Simulation summary

Sc2Os3Co2C4 (Pbam) by GGA-PBE -> cell volume per atom 12.1 Å³/atom
HfZr3S8 (Amm2) by GGA-PBEsol (remark: doubtful: it includes the strain energy of another functional's geometry) -> formation enthalpy -1.40 eV per atom
Fe6PtNi (P4/mmm), +1% (001) biaxial strain by GGA-PBEsol -> net spin moment 2.12 Bohr magnetons per atom
SnCd2Se3 (I4/mmm), +2.4% (100) biaxial strain by DFT-LDA -> DOS near E_F (about ±0.2 eV) 0.207 states/eV per atom
AlGaO3 (Pnma), on the lattice of ScGaO3 by GGA-PBEsol -> electron effective mass m* 0.23 m₀
fluorite-type SnO2 (Fm-3m) by DFT-LDA -> G_VRH 70.81 GPa, E_Hill 192.3 GPa, elastic stiffness c11 538.8 GPa, elastic stiffness c12 68.87 GPa, elastic stiffness c44 21.97 GPa; vs expt.: SnO2 (P42/mnm): shear modulus = 101.7 GPa, Young's modulus = 263 GPa (298 K)
Sr2SnZrO6 (P4/mmm) by GGA-PBEsol -> cell volume per atom 13.7 Å³/atom
ScGaN2 (P4/mmm) by GGA-PBEsol -> G_VRH 142.6 GPa, E_Hill 348.1 GPa, elastic stiffness c11 430.7 GPa, elastic stiffness c12 69.11 GPa, elastic stiffness c13 132.5 GPa, elastic stiffness c33 342.0 GPa
cubic CaTiO3, under an applied pressure of 3 GPa by DFT-LDA (remark: doubtful) -> hole effective mass m_h* harmonically averaged over directions 1.087 m₀
Zn2InVAs4 (I-4) by PET-OMAD-S (machine-learned potential) -> formation enthalpy -0.02 eV per atom
diamond-cubic Ge (Fd-3m) by DFT-LDA -> theoretical E_g^dir 0.301 eV
cubic GaP by PBE+D3(BJ) -> electron effective mass m* 0.31 m₀; vs expt.: electron mass = 0.35 m_e (zincblende)
TiRuP (P-62m), under an applied pressure of 2 GPa by SCAN -> DOS near E_F (about ±0.2 eV) 0.685 states/eV per atom
MgSnO3 (R3m) by vdW-DF-cx (remark: doubtful: it includes the strain energy of another functional's geometry) -> formation enthalpy -1.72 eV per atom
zinc-blende InN by MACE-MPA-0 (machine-learned potential) -> cell volume per atom 16.2 Å³/atom; vs expt.: InN (P63mc): volume = 15.39 Å³/atom (diffraction)
Nb3WO8 (C2/m), -1.5% (001) biaxial strain by r²SCAN -> cell length a 9.767 Å, b lattice parameter 5.577 Å, c-axis length 5.036 Å, theoretical density 7.149 g cm⁻³, mean nearest-neighbour distance 1.992 Å, shortest O–X distance (X in the first shell) 1.948 Å